Crystal  Space group  Case  Theory  Remark  Highest zone-center phonon [cm⁻¹]  experiment
Ga2BP3  Imm2  -3% (001) biaxial strain  PBEsol  without LO-TO splitting  722  -
SiSn  F-43m  -  WC  without LO-TO splitting  344  -
K6CSe  R-3m  -  AM05  without LO-TO splitting  287  -
Mg2TeS  P-4m2  -  PBEsol  without LO-TO splitting  305  -
MnCo2Ge  Fm-3m  -  PET-OMat-S (machine-learned potential)  without LO-TO splitting  265  -
trigonal Te  -  at 2 GPa  PBE+D3(BJ)  without LO-TO splitting  129  Te (trigonal, P3121) at ambient pressure: highest zone-centre phonon = 140 cm⁻¹ (300 K, Raman scattering)
SnGe  P6_3mc  +2.4% equibiaxial strain in (11-20), other strain components zero  PBE  without LO-TO splitting  211  -
PbSe  Cmcm  +2.4% strain applied along the [100] axis  rev-vdW-DF2  without LO-TO splitting  138  -
RbLi3O2  P-3m1  -  PBE  without LO-TO splitting  872  -
La2CoCuSb4  P-4m2  -  MACE-MPA-0 (machine-learned potential)  without LO-TO splitting  166  -
MoS2  -  freestanding sheet, +1% in-plane uniaxial strain perpendicular to the shortest lattice vector  SevenNet-l3i5 (machine-learned potential)  without LO-TO splitting  467  -
CdZnO2  P3m1  -  PBE+D4  without LO-TO splitting  528  -
Sr2BiTaO6  P4/mmm  -  MACE-MPA-0 (machine-learned potential)  without LO-TO splitting  751  -
Hg5Se2Te3  I-4m2  -  PET-OMAD-S+D3(BJ) (machine-learned potential)  without LO-TO splitting  162  -
VPtPd2Si4  Pm  -  PET-OMat-S (machine-learned potential)  without LO-TO splitting  387  -
Cd2AsBr  P3m1  -  PBEsol  without LO-TO splitting  208  -